{"compound": "Zn₂AuGe", "space_group": "F4̄3m", "method": "DFT (PBEsol)", "formation energy from the elements [eV/atom]": 0.13}
{"compound": "C54-TiSi₂", "system": "+0.75% uniaxial strain along [010]", "method": "MACE-MPA-0 (machine-learned potential)", "mean atomic volume [Å³/atom]": 14.1, "experiment": "unstrained TiSi2 (Fddd): volume = 14.14 Å³/atom (diffraction)"}
{"compound": "MgZnO₂", "space_group": "P4/mmm", "system": "+2.4% biaxial strain in the (001) plane", "method": "DFT (PBEsol)", "lattice parameter along the a axis [angstrom]": 3.074, "cell parameter along the c axis [angstrom]": 4.154, "density [g/cm3]": 5.148, "mean nearest-neighbor separation [angstrom]": 2.077, "minimum first-shell distance around Mg [angstrom]": 2.077, "d_max from Mg to its first coordination shell [angstrom]": 2.174}
{"compound": "InAlN₂", "space_group": "R3̄m", "system": "on the lattice of ScAlN2", "method": "DFT (PBEsol)", "computed band gap [eV]": 2.36, "experiment": "Al0.5In0.5N (alloy, wurtzite, P63mc): optical gap = 2.56 eV (film, sputtered on sapphire, degenerate n-type 10^20-10^21 cm-3, Burstein-Moss shifted)"}
{"compound": "alpha-Ta2C", "space_group": "P-3m1", "system": "at 3 GPa", "method": "DFT (PBEsol)", "incompressibility [GPa]": 285}
{"compound": "TiCuAl", "space_group": "P3m1", "method": "HSEsol", "remark": "doubtful: the step to a band edge, which was taken from another method's bands, may not hold here", "computed band gap [eV]": 0.00}
{"compound": "B32 LiAl", "system": "-3% uniaxial strain along [111]", "method": "DFT (r2SCAN)", "mean atomic volume [Å³/atom]": 15.5}
{"compound": "AlH3", "space_group": "R-3c", "system": "-0.75% biaxial strain in the (0001) plane", "method": "DFT (PBEsol)", "lattice parameter along the a axis [angstrom]": 4.312, "cell parameter along the c axis [angstrom]": 11.80, "density [g/cm3]": 1.574, "mean nearest-neighbor separation [angstrom]": 1.724, "minimum first-shell distance around Al [angstrom]": 1.724, "d_max from Al to its first coordination shell [angstrom]": 1.724, "experiment": "unstrained AlH3 (R-3c): density = 1.48 g/cm³; unstrained AlH3 (α, R-3c): a = 4.449, c = 11.804 Å"}
{"compound": "LaPd2Ga2", "space_group": "I4/mmm", "method": "DFT (PBEsol)", "incompressibility [GPa]": 104}
{"compound": "3C-Ag", "method": "DFT (PBEsol)", "near-Fermi-level density of states (DOS, window half-width ≈ 0.4 eV) [states/eV per atom]": 0.301, "Hill-averaged shear modulus G_H [GPa]": 35.22, "Hill Young's modulus E_H [GPa]": 96.08, "C11 [GPa]": 142.3, "C12 [GPa]": 105.6, "C44 [GPa]": 54.40, "experiment": "shear modulus = 30.3 GPa (fcc), Young's modulus = 78 GPa (approximate), C11 = 124 GPa (A1, single crystal, 298 K, adiabatic), C12 = 93 GPa (cubic, single crystal, 298 K, adiabatic), C44 = 46.1 GPa (A1, single crystal, 298 K, adiabatic)"}
{"compound": "NaCl-type LiI", "method": "DFT (PBEsol)", "lattice parameter along the a axis [angstrom]": 5.902, "density [g/cm3]": 4.324, "mean nearest-neighbor separation [angstrom]": 2.951, "mean separation ⟨d⟩ between iodine and its 6 closest neighbors [angstrom]": 2.951, "experiment": "a = 6.04 Å, density = 4.061 g/cm³ (NaCl structure, 298 K, X-ray density, X-ray diffraction)"}
{"compound": "SrAl₄", "space_group": "Fmmm", "method": "DFT (PBEsol)", "remark": "doubtful: the k-mesh, or the interpolation on it, may be too coarse", "lattice parameter along the a axis [angstrom]": 6.233, "b [angstrom]": 6.245}
{"compound": "half-Heusler ZrCoBi", "method": "GW (G₀W₀@PBE)", "computed band gap [eV]": 1.19}
{"compound": "RuIrGeV", "space_group": "P4mm", "method": "MACE-MPA-0 (machine-learned potential)", "mean atomic volume [Å³/atom]": 13.8}
{"compound": "Nb2VB6", "space_group": "R-3m", "method": "DFT (PBEsol)", "near-Fermi-level density of states (DOS, window half-width ≈ 0.4 eV) [states/eV per atom]": 0.409, "Hill-averaged shear modulus G_H [GPa]": 223.2, "Hill Young's modulus E_H [GPa]": 536.0, "highest Γ-point phonon frequency of the simulation cell [cm⁻¹]": 870.1, "formation energy referenced to the P6/mmm phases of NbB₂ and VB₂ [meV/atom]": 29.16, "Hill-averaged Poisson ratio": 0.201}
{"compound": "W₇Ta", "space_group": "P4̄m2", "method": "PET-MAD-S 1.6 (machine-learned potential)", "remark": "without LO-TO splitting", "highest-frequency Γ mode without LO–TO splitting [cm⁻¹]": 248}
{"compound": "NbRh3", "space_group": "Pm-3m", "method": "DFT (PBEsol)", "near-Fermi-level density of states (DOS, window half-width ≈ 0.2 eV) [states/eV per atom]": 0.550, "mean Fermi speed [10⁵ m/s]": 5.360, "Hill-averaged shear modulus G_H [GPa]": 165.5, "Hill Young's modulus E_H [GPa]": 415.7, "C11 [GPa]": 447.1, "C12 [GPa]": 202.6}
{"compound": "Zr₂Ag", "space_group": "I4/mmm", "method": "DFT (r2SCAN)", "resistivity ρ at 300 K [μΩ·cm]": 25.3}
{"compound": "Y₂C", "space_group": "R3̄m", "method": "PW91", "mean atomic volume [Å³/atom]": 23.0, "experiment": "volume = 22.71 Å³/atom (diffraction)"}
{"compound": "TaRuNiAl", "space_group": "P4mm", "method": "DFT (LDA)", "near-Fermi-level density of states (DOS, window half-width ≈ 0.2 eV) [states/eV per atom]": 0.839, "mean Fermi speed [10⁵ m/s]": 3.412}
{"compound": "B1 PbSe", "system": "-2% uniaxial strain along [001]", "method": "GFN1-xTB (tight binding)", "mean atomic volume [Å³/atom]": 25.5, "experiment": "unstrained PbSe (Fm-3m): volume = 28.71 Å³/atom (diffraction)"}
{"compound": "MgBeSe2", "space_group": "P3m1", "method": "DFT (LDA)", "directional harmonic mean hole mass ⟨1/m_h*⟩⁻¹ [m0]": 0.523}
{"compound": "VMoSi", "space_group": "F-43m", "system": "on the lattice of VCoSi", "method": "DFT (PBEsol)", "mean Fermi speed [10⁵ m/s]": 3.327, "near-E_F spin polarization [%]": 28.25, "maximum site-projected spin moment [μB]": 0.865}
{"compound": "V", "space_group": "Im-3m", "system": "+1.5% biaxial strain in the (110) plane, other dimensions held", "method": "DFT (PBEsol)", "mean nearest-neighbor separation [angstrom]": 2.575, "minimum first-shell distance around V [angstrom]": 2.575, "d_max from V to its first coordination shell [angstrom]": 2.600}
{"compound": "zinc-blende GaP", "system": "-3% biaxial strain in the (111) plane", "method": "GFN1-xTB (tight binding)", "strain energy per atom [meV/atom]": 20.69, "average of the two in-plane principal stresses (tension taken as positive) [GPa]": -5.163}
{"compound": "AgAl₃", "space_group": "Cmmm", "method": "EAM (force field)", "mean atomic volume [Å³/atom]": 16.7}
{"compound": "ε-HfH₂", "method": "PET-OMAD-S (machine-learned potential)", "incompressibility [GPa]": 155}
{"compound": "TiTaW₂", "space_group": "P4mm", "method": "DFT (PBE)", "near-Fermi-level density of states (DOS, window half-width ≈ 0.2 eV) [states/eV per atom]": 1.130, "mean Fermi speed [10⁵ m/s]": 4.390}
{"compound": "antifluorite Li₂Se", "system": "+1% uniaxial strain along [111]", "method": "DFT (PBEsol)", "lowest q = 0 optical phonon frequency ν_opt (minus sign if imaginary) [cm⁻¹]": 274.8, "direction-averaged lattice contribution to the thermal conductivity at room temperature [W m⁻¹ K⁻¹]": 10.15, "lattice thermal conductivity κ_⊥ (normal to c) at room temperature [W m⁻¹ K⁻¹]": 10.08, "c-axis lattice thermal conductivity at room temperature [W m⁻¹ K⁻¹]": 10.30, "mean phonon thermal conductivity κ_ph at room temperature, excluding phonon-isotope scattering [W m⁻¹ K⁻¹]": 11.02}
{"compound": "CoAl₃", "space_group": "P4/mmm", "method": "DFT (LDA)", "lowest q = 0 optical phonon frequency ν_opt (minus sign if imaginary) [cm⁻¹]": 95.71}
{"compound": "Cu₂RhPt", "space_group": "I4/mmm", "system": "on the lattice of Ru2RhPt", "method": "DFT (PBE)", "near-Fermi-level density of states (DOS, window half-width ≈ 0.2 eV) [states/eV per atom]": 1.514, "mean Fermi speed [10⁵ m/s]": 2.555}
{"compound": "anatase TiO₂", "method": "SevenNet-0 (machine-learned potential)", "formation energy from the elements [eV/atom]": -3.09, "experiment": "formation enthalpy = -938.7 kJ/mol, or -3.243 eV/atom (anatase, 298 K)"}